{"formula": "V2O5", "sg": "C2/m", "xc": "HSE06", "computed min. direct gap [eV]": 3.97, "experiment": "V2O5 (Pmmn): smallest direct gap = 2.3 eV (powder, diffuse reflectance)"}
{"formula": "Bi2O3", "sg": "Pnma, no. 62", "xc": "HSE06", "computed min. direct gap [eV]": 2.94, "experiment": "Bi2O3 (β, tetragonal, P-421c): band gap = 2.58 eV"}
{"formula": "AlGa3N4", "sg": "P3m1, no. 156", "xc": "HSE06", "computed min. direct gap [eV]": 3.65, "mass per unit volume [g/cm3]": 5.45, "experiment": "AlGa3N4 (alloy, P63mc): band gap = 3.95 eV (film, 106 nm, 300 K, spectroscopic ellipsometry)"}
{"formula": "Nb4Fe2O13", "sg": "Cmmm, no. 65", "xc": "HSE06", "computed min. direct gap [eV]": 1.77}